DFT-HSE06 run on PdAgC2 in R-3m finished: ΔHf = 1.88 eV/atom
AM05 run on ordered ZnS0.5Se0.5 in P3m1, +2.25% uniaxial strain along [0001] finished: energy relative to the unstrained structure = 3.256 meV/atom, uniaxial stress σ (positive in tension) = 2.306 GPa
DFT-HSE06 run on PbAg2Se2Te in Cmc21, on the lattice of Ag2SnSe2Te finished: calculated band gap = 0.00 eV
DFT (LDA) run on WC-type MoC finished: average volume per atom = 10.0 Å³ per atom
BEEF-vdW run on Ni2Mo in P6/mmm (remark: without LO-TO splitting) finished: highest optical phonon frequency at Γ = 301 cm^-1
PET-OMat-S (machine-learned potential) run on PbAg2STe2 in Cmc21 finished: bulk modulus K = 37 GPa
LAK run on PbN3Cl in P21/m, +1.6% uniaxial strain along [001] finished: calculated band gap = 3.37 eV
DFT-r2SCAN run on ordered In0.75Al0.25P0.75As0.25 in Amm2 finished: lowest Γ-point phonon frequency excluding acoustic modes (imaginary reported as negative) = 54.03 cm^-1
N12 run on hcp Ru in P63/mmc finished: average volume per atom = 13.4 Å³ per atom [experiment: volume 13.55 Å³/atom (diffraction)]
DFT-HSE06 run on HfRuSn in F-43m finished: calculated band gap = 0.00 eV
r2SCAN+SOC run on Mg4ZnCd3Al4 in P-43m finished: electronic density of states near the Fermi level (within about 0.4 eV) = 0.345 states/eV per atom
DFT-HSE06 run on Al3PtLa2 in R-3m, at 1 GPa finished: electronic density of states near the Fermi level (within about 0.2 eV) = 0.428 states/eV per atom
SevenNet-0 (machine-learned potential) run on Si4C3Ge in Pmm2 finished: average volume per atom = 12.6 Å³ per atom
LAK run on Al2AgTi in P4mm finished: electronic density of states near the Fermi level (within about 0.2 eV) = 0.485 states/eV per atom, average electron speed at the Fermi level = 4.254 10⁵ m/s
DFT-r2SCAN run on TiB in Pnma finished: a = 6.112 Å, b = 3.050 Å, lattice parameter c = 4.561 Å, crystallographic density Dx = 4.585 g/cm³, average nearest-neighbour interatomic distance = 2.082 Å [experiment: a = 6.14, c = 4.57 Å (polycrystal, Debye-Scherrer X-ray powder diffraction, on the paper's own axes), density 4.57 g/cm³]
DFT-PBEsol run on AlHfNb in Imma finished: θD from elastic constants = 329.7 K
DFT-r2SCAN run on BaZrPb2O6 in P4mm finished: average electron effective mass = 0.23 m0
DFT-HSE06 run on Cu in Fm-3m, +1.8% shear strain between [001] and [110] finished: calculated band gap = 0.00 eV [experiment: unstrained Cu (Fm-3m): band gap 0 eV (a metal, no gap)]
MACE-MPA-0 (machine-learned potential) run on AuSrBaSb in F-43m finished: average volume per atom = 34.0 Å³ per atom
SevenNet-l3i5 (machine-learned potential) run on Ni2SmP2 in Fmmm, +2% biaxial strain in the (001) plane finished: average volume per atom = 14.8 Å³ per atom
DFT-r2SCAN run on SnCuLiMgS4 in I-4, +1% biaxial strain in the (001) plane finished: lowest Γ-point phonon frequency excluding acoustic modes (imaginary reported as negative) = 83.94 cm^-1
BEEF-vdW run on AgNiTi2 in P4/mmm finished: electronic density of states near the Fermi level (within about 0.2 eV) = 1.369 states/eV per atom, average electron speed at the Fermi level = 2.691 10⁵ m/s
AM05 run on PbFeRuZr in F-43m finished: lowest Γ-point phonon frequency excluding acoustic modes (imaginary reported as negative) = 165.5 cm^-1
SevenNet-l3i5 (machine-learned potential) run on Ir6Zn3Al2Ga in Immm, +3.6% shear strain between [001] and [010] (remark: without LO-TO splitting) finished: highest optical phonon frequency at Γ = 331 cm^-1
AM05 run on MnP-type NiSi in Pnma finished: average volume per atom = 11.7 Å³ per atom [experiment: volume 12.10 Å³/atom (diffraction)]
r2SCAN+rVV10 run on CdPbSnO2Cl2 in Cm finished: crystallographic density Dx = 6.137 g/cm³, average nearest-neighbour interatomic distance = 2.336 Å, a = 12.38 Å, b = 3.718 Å, lattice parameter c = 7.858 Å, lattice parameter β (conventional cell) = 125.9 deg
DFT-r2SCAN run on AlTa in P63/mmc finished: elastic constant C13 = 80.79 GPa, elastic constant C33 = 334.2 GPa, elastic constant C44 = 111.7 GPa, Voigt-Reuss-Hill Poisson ratio ν_VRH = 0.243, longitudinal wave speed cL in a polycrystal = 5.486 km/s, polycrystalline transverse sound velocity = 3.195 km/s
r2SCAN+D3(BJ) run on PdSe2Br2Cl4 in P-1, at 4 GPa finished: maximum first-shell bond length around chlorine = 2.302 Å, relative change in volume ΔV/V0 = -17.45 %
DFT-PBEsol run on TiCu2Ag in I-4m2 finished: electronic density of states near the Fermi level (within about 0.2 eV) = 0.828 states/eV per atom, average electron speed at the Fermi level = 2.794 10⁵ m/s, Hill shear modulus = 43.16 GPa, VRH-averaged elastic modulus E = 118.0 GPa, elastic constant C11 = 171.8 GPa, elastic constant C12 = 132.1 GPa
DFT-PBEsol run on rhombohedral GaLaO3 in R-3c, +3.6% biaxial strain in the (0001) plane, other dimensions held finished: lowest Γ-point phonon frequency excluding acoustic modes (imaginary reported as negative) = 41.84 cm^-1, ⟨ε∞⟩ = 5.242, long-wavelength index of refraction (isotropic average) = 2.290, refractive index difference ne − no = -0.079
DFT-PBEsol run on ordered Hf0.5Zr0.5O2 in I-4m2 finished: average volume per atom = 14.0 Å³ per atom
DFT-r2SCAN run on AuAg3S2 in R32 finished: average volume per atom = 23.7 Å³ per atom [experiment: AuAg3S2 (P4132): volume 19.13 Å³/atom (diffraction)]